Computed values

1. cubic AlSb, [111] axis strained uniaxially by -1%: HSE06@PBE calculated band-gap energy 1.66 eV [measured: unstrained AlSb (F-43m): band gap 1.6 eV (300 K)]
2. NaInI4, sheet: DFT (r2SCAN) calculated band-gap energy 1.85 eV
3. MgZnCl4 in P2/m, no. 10, constrained to the MgCdCl4 lattice: DFT (LDA) calculated band-gap energy 3.59 eV
4. TaNb2P3 in Amm2, no. 38: DFT-PBEsol calculated band-gap energy 0.00 eV
5. AlB7N8 in P-6m2, no. 187, at 6 gigapascals: optB88-vdW calculated band-gap energy 1.81 eV
6. Ge3ZrO8 in Amm2, no. 38, constrained to the Hf3ZrO8 lattice: DFT-PBE calculated band-gap energy 0.00 eV
7. GeIn3SbS7 in P3m1, no. 156: HSE03 calculated band-gap energy 0.57 eV
8. NaBiO2 in R-3m: PBE0@PBE calculated band-gap energy 2.59 eV
9. Mn2PBr in R3m, no. 160: DFT-PBE (remark: not the ground state) calculated band-gap energy 0.00 eV
10. Zn4Te3Se in P-43m, no. 215: HSE06+D3(BJ) calculated band-gap energy 2.19 eV
11. Sn3GeO8 in Pmmm, +2.25% shear strain between [001] and [010]: PBE0@PBE calculated band-gap energy 2.82 eV
12. Sc5AlN6 in C2/m, no. 12: RPBE calculated band-gap energy 0.18 eV
13. WMoSe4 in P-6m2, +4.5% biaxial strain in the (0001) plane, other dimensions held: rev-vdW-DF2 calculated band-gap energy 0.43 eV [measured: Mo0.5W0.5Se2 (monolayer, P63/mmc): optical gap 1.57 eV (monolayer, 300 K, photoluminescence)]
14. Tl2TaNbS5O in Pmmm, no. 47, at 1 gigapascals: SCAN calculated band-gap energy 0.00 eV
15. Mg3P2 in Pn-3m: HSE06@PBE calculated band-gap energy 1.82 eV [measured: Mg3P2 (Ia-3): band gap 1.6 eV (approximate value)]
16. LiCl in P63mc, -0.8% biaxial strain in the (0001) plane: HSE06@PBE calculated band-gap energy 7.37 eV [measured: unstrained LiCl (NaCl structure, Fm-3m): band gap 9.5 eV (approximate value)]
17. MoSSe in P-6m2, no. 187: DFT-PBE calculated band-gap energy 0.64 eV [measured: MoSSe (P3m1): band gap 1.96 eV (film, 1 layer, 13 K, scanning tunnelling spectroscopy)]
18. Pb2O3 in P2_1/c, no. 14, [100] axis strained uniaxially by +3.6%: HSEsol calculated band-gap energy 1.89 eV
19. ZnGeAs2 in Pna2_1, no. 33: HSE06+D3(BJ) calculated band-gap energy 0.83 eV [measured: ZnGeAs2 (I-42d): band gap 1.15 eV]
20. Co2CuAl in P4/mmm: DFT-PBE calculated band-gap energy 0.00 eV
21. AgCrSe2 in R-3m, no. 166, constrained to the NaCrSe2 lattice: DFT-PBE calculated band-gap energy 0.00 eV [measured: unstrained AgCrSe2 (ordered layered phase, R3m): band gap 0.5 eV (single crystal, optical conductivity from reflectivity)]
22. Bi3SbTe6 in Pm, +2.4% uniaxial strain along [100], other dimensions held: optB88-vdW calculated band-gap energy 0.34 eV
23. TlPbI2Br in P4/mmm, no. 123, at 3 gigapascals: PBE0@PBE calculated band-gap energy 1.80 eV
24. CdI2-type HfSe2: optB88-vdW calculated band-gap energy 0.59 eV [measured: band gap 1.1 eV]
25. SiSe2 in Pa-3, no. 205: HSEsol calculated band-gap energy 0.00 eV [measured: SiSe2 (phase not stated): band gap 2.4 eV]
26. Zn2SeTe in P3m1, no. 156, [0001] axis strained uniaxially by +3%: r2SCAN+D3(BJ) calculated band-gap energy 0.80 eV [measured: unstrained ZnSe0.5Te0.5 (alloy, F-43m): band gap 2.12 eV]
27. Ca2FeSbO6 in P4/mmm: LAK calculated band-gap energy 0.00 eV
28. MgCd2Se3 in P2_1, no. 4, [010] axis strained uniaxially by -0.5%: HSE03 calculated band-gap energy 2.01 eV
29. W3MoS2Se6 in Pm, no. 6, [010] axis strained uniaxially by -1.5%: HSE06@PBE calculated band-gap energy 1.28 eV
30. Ga2AlPAs2 in P3m1, no. 156: PBE0@PBE calculated band-gap energy 2.24 eV
31. Mo2SSe2Te in Pm, no. 6, [010] axis strained uniaxially by -2%: HSE06@PBE calculated band-gap energy 1.12 eV
32. Tl2ZnZrS4 in C2/m, no. 12, +3% biaxial strain parallel to (001), zero out-of-plane strain: HSE06@PBE calculated band-gap energy 1.73 eV